First-principles data

w-BN in P63mc, no. 186, (11-20) plane strained biaxially by +1%, remaining dimensions unchanged by HSE06+BSE => lowest direct exciton binding energy 0.539 eV, lowest bright exciton energy 9.341 eV, RI at 589 nm (incl. excitons) 2.200; vs measured: unstrained BN (cubic, F-43m): refractive index 2.12; unstrained BN (hexagonal, P63/mmc): exciton binding energy 150 meV (approximate)
PMCA SnZnCu2S4 by DFT-LDA (remark: without LO-TO splitting) => ω_max(Γ) 328 cm⁻¹; vs measured: SnZnCu2S4 (I-4): highest zone-centre phonon 352 cm⁻¹ (single crystal, polarised Raman scattering)
GaAlBaB2O7 in R3, no. 146 by r²SCAN => lowest zone-center optical phonon frequency (negative if imaginary) 10.64 cm⁻¹, one-third of the trace of the high-frequency dielectric tensor 2.480, mean long-wavelength refractive index 1.575, birefringence Δn (ne − no) -0.065
Ni4RhTa in F-43m, no. 216, -1.5% isotropic strain within the (001) plane by SCAN+rVV10 => mean density of states in a window of roughly ±0.2 eV centred on EF 0.997 states/eV per atom
Nb2CaO6 in C2/m, no. 12, (001) plane strained biaxially by +1%, remaining dimensions unchanged by HSEsol => calculated band gap Eg 5.29 eV
AlPt5 in Cmmm, no. 65 by r²SCAN (remark: without LO-TO splitting) => ω_max(Γ) 245 cm⁻¹
MgPd2Cd in Fm-3m by PET-OMat-S (machine-learned potential) => E_f -0.57 eV per atom
ZrLaMg6 in P4/mmm, no. 123 by TPSS => E_f 0.01 eV per atom